Computed values

Formula	Symmetry	Method	Volume [Å³ per atom]	experiment
Sc2GeF8	C2/m	r2SCAN+rVV10	15	-
monoclinic AuRbBr3	No. 12	r²SCAN	34	volume = 33.93 Å³/atom (diffraction)
Sc2Hf4O11	P1	PBE	12	-
BaSb2O4	C2/c	r2SCAN+rVV10	17	-
monoclinic Nb6C5	-	r²SCAN	12	volume = 12.00 Å³/atom (diffraction)
tetragonal Hg2AgTlTe4	No. 121	r²SCAN	35	-
ε-gallium(II) selenide	-	r2SCAN+rVV10	25	volume = 24.14 Å³/atom (diffraction)
matlockite-type barium fluoride bromide	-	PBE	26	volume = 25.20 Å³/atom (diffraction)